Simulation summary

r²SCAN predicts that WAl₄ (space group I4/m) has a lattice constant a of 6.524 Å, a lattice constant c of 3.548 Å, a density of 6.417 g/cm³ and a mean distance to the nearest neighbour of 2.652 Å. Experimentally, WAl4 (Cm) has a density of 6.04 g/cm³ (X-ray).

HSE06+D3 gives C12H8N2O4 (space group P-1) (at 1 GPa) a lattice constant a of 3.621 Å, a lattice constant b of 6.217 Å, a lattice constant c of 10.64 Å, a density of 1.734 g/cm³, a mean distance to the nearest neighbour of 1.157 Å and a shortest distance from N to its first shell of neighbours of 1.321 Å. Experiment gives C12H8N2O4 (P-1) a = 3.738, b = 6.393, c = 10.779 Å (single crystal, 298 K, single-crystal X-ray diffraction, on the paper's own axes).